Task: estimate the r²SCAN+U result for Cu2 F6 Rb3 (I4/mmm).
Answer: volume 17 Å3/atom

Task: estimate the DFT-r2SCAN result for Ag2 La1 O2 Pu1 Te2 (P4mm).
Answer: volume 22 Å3/atom

Q: What does DFT-r2SCAN give for Ni9Ge2S2 (I-4m2)?
A: The volume is 12 Å3/atom.

Task: estimate the DFT-r2SCAN result for Cs2 O3 Pu1 (Cmc2₁).
Answer: volume 24 Å3/atom

Q: What does DFT-r2SCAN give for C2 Ho1 Mo1 (Pnma)?
A: The volume is 13 Å3/atom.

Task: estimate the DFT-r2SCAN result for Al1 Hf1 Ir1 Rh1 (F-43m).
Answer: volume 16 Å3/atom

Q: What does DFT-r2SCAN give for Co3 Ge1 (P6₃/mmc)?
A: The volume is 11 Å3/atom.

Q: What does DFT-r2SCAN give for Sc2Ni3Cu (P63/mmc)?
A: The volume is 14 Å3/atom.

Task: estimate the DFT-r2SCAN result for Ga2 Ir3 La3 (Cmcm).
Answer: volume 22 Å3/atom

Q: What does DFT-r2SCAN give for Cr4 Sc2 Si5 (Ibam)?
A: The volume is 14 Å3/atom.

Q: What does DFT-r2SCAN give for Ge1 O5 Rb1 Sb1 (Pna2₁)?
A: The volume is 15 Å3/atom.
In the lab, it shows a volume of 15.07 Å³/atom (diffraction).

Q: What does DFT-r2SCAN give for Al2 Ge1 Mo3 Si3 (C2)?
A: The volume is 14 Å3/atom.

Task: estimate the DFT-r2SCAN result for Bi2 Si1 Ti6 (P-62m).
Answer: volume 19 Å3/atom

Task: estimate the r²SCAN+U result for Cr1 Fe1 Ni1 O4 (P4₁22).
Answer: volume 10 Å3/atom

Task: estimate the r²SCAN+U result for Na2LaCeTi4O12 (C2).
Answer: volume 11 Å3/atom

Task: estimate the r²SCAN+U result for Cl8 Na2 Np1 Pb1 (P2/m).
Answer: volume 30 Å3/atom